Task: estimate the a learned potential, on a structure that the potential relaxed and DFT didn't result for tetragonal Hf16Ni31InAl16 (space group I-4m2, no. 119).
Answer: volume of the MLFF-optimized structure without DFT optimization 14.05 A^3/atom, formation energy from a machine-learning potential on its own relaxed structure without DFT relaxation -0.605 eV atom⁻¹ and MLIP energy above competing phases (MLIP-relaxed structure, no DFT relaxation) 39 meV atom⁻¹

Q: What does r²SCAN give for the (1 3 1) surface plane of orthorhombic Na2Pt8P (space group Amm2, no. 38)?
A: The γ_surf is 1.4 J/m^2.

Q: What does r²SCAN give for orthorhombic CsNi20N4 (space group Cmmm, no. 65)?
A: The mass density is 7.82 g/cm3, the E_hull (compound itself excluded from the hull) is 100 meV atom⁻¹, the E_coh is 4.45 eV atom⁻¹ and the total density of states (TDOS) at E_F is 0.94 per eV per atom.

Task: estimate the r²SCAN result for hexagonal TaW7C8 (space group P-6m2, no. 187).
Answer: volume 11 A^3/atom

Q: What does r²SCAN give for cubic NaLa3SiSe3 (space group I4132, no. 214)?
A: The magnetization M is 0.0 Bohr magnetons per atom.

Q: What does r²SCAN give for orthorhombic Cs3Ti2ON3 (space group Pnma, no. 62)?
A: The magnetization M is 0.0 Bohr magnetons per atom.

Task: estimate the an estimate of Ce³⁺'s light (PBEsol ΔSCF and a learned potential's force constants, scaled to measurement) result for Sr3GdB3N6 (space group R-3m).
Answer: estimated Ce³⁺ 5d–4f photoluminescence (PL) energy 2.00 eV

Task: estimate the r²SCAN+rVV10 result for Ag2SnSeS2 (space group Cmc21).
Answer: magnetization M 0.0 Bohr magnetons per atom